* Nb2W3TiC6 (P4mm): GGA-PBEsol formation energy -0.31 eV per atom
* RbK4CuAs2 (R-3m): rSCAN electron effective mass m* 0.23 m_0
* Lu6PdIn2 (P-62m): r²SCAN formation energy -0.49 eV per atom
* ZrCu4Al8 (I4/mmm): r²SCAN density of states within about 0.4 eV of the Fermi energy 0.312 states/eV per atom
* SnSi4O9 (C2): SCAN+rVV10 average volume per atom 11.0 A^3/atom
* Ba2Sc2O5 (Pbam), pressurized to 6 GPa: GGA-PBEsol onset of the high-absorption region (α ≥ 10/μm) 4.394 eV, 589 nm reflectivity 15.19 %, real part of the complex refractive index at 589 nm 2.277, optical extinction coefficient at a wavelength of 589 nm 0.000, real part of the complex refractive index at 193 nm 2.328, optical extinction coefficient at a wavelength of 193 nm 1.222
* InAl5NSb5 (P3m1): r²SCAN computed Eg 0.00 eV
* Nb3Mo13 (Amm2), (001)-plane biaxial strain: -2.4%, cell clamped out of plane: CHGNet 0.3.0 (machine-learned potential) strain energy Es 33.78 meV/atom, mean in-plane stress σ∥ (positive = tensile) -14.96 GPa
* chalcopyrite zinc tin diarsenide, (001) in-plane biaxial strain of -0.75%: r²SCAN strain energy Es 0.937 meV/atom, mean in-plane stress σ∥ (positive = tensile) -0.752 GPa
* TlVF6 (R-3): HSE computed minimum direct energy gap 2.882 eV
* Ti2AlO5 (Cmcm): r²SCAN average volume per atom 10.8 A^3/atom
* Hf2Zr2O (P4/mmm): GGA-PBEsol (remark: without LO-TO splitting) top zone-centre optical mode 477 cm⁻¹
* Pt3Se (Cmcm): r²SCAN maximum first-shell Se–neighbour separation r_max 3.121 angstrom
* CsInMo2O8 (P-3m1), +1.2% [11-20] uniaxial strain: GGA-PBEsol (remark: doubtful) electron effective mass m* 2.73 m_0
* Nb2Se5 (Pmma): MACE-MPA-0 (machine-learned potential) average volume per atom 27.3 A^3/atom
* ScPt5P (P4/mmm): HSE (remark: without LO-TO splitting) top zone-centre optical mode 355 cm⁻¹
* HfZr5GaSb2 (Amm2), (001) in-plane biaxial strain of -1%: HSE density of states within about 0.2 eV of the Fermi energy 0.266 states/eV per atom, strain energy Es 3.086 meV/atom, mean in-plane stress σ∥ (positive = tensile) -2.298 GPa
* trigonal Se (P3121), +4.5% shear strain between [11-20] and [0001]: DFT-LDA 589 nm reflectivity 35.69 %, real part of the complex refractive index at 589 nm 3.880, optical extinction coefficient at a wavelength of 589 nm 0.564, real part of the complex refractive index at 193 nm 2.352, optical extinction coefficient at a wavelength of 193 nm 1.268; vs experimental value: unstrained Se (hexagonal, P3121): refractive index 2.5 (in the basal plane, absorption-edge study)
* γ-Ti3O5 (C2/c), +1.5% shear strain between [010] and [100]: GFN1-xTB (tight binding) (remark: doubtful: the average over energy may be far from the value at the Fermi level itself, and can even change the other way) density of states within about 0.4 eV of the Fermi energy 1.382 states/eV per atom
* YAB (YAl3B4O12) (R32), at 12 GPa: HSE12s computed Eg 7.92 eV; vs experimental value: YAl3B4O12 (R32) at ambient pressure: optical gap 7.5 eV (ultraviolet transmission cutoff)
* Ca2HfNb3Ir4 (C222), pressurized to 4 GPa: r²SCAN maximum first-shell Hf–neighbour separation r_max 2.627 angstrom, volumetric strain -2.446 %
* CdPb2Br6 (R-3m): r²SCAN (remark: doubtful: it includes the strain energy of another functional's geometry) formation energy -1.16 eV per atom
* ordered Cd0.5Mg0.5Se0.25Te0.75 (P3m1): r²SCAN average volume per atom 32.7 A^3/atom
* NaAgZn2F6 (P4/mmm): HSE electron effective mass m* 0.54 m_0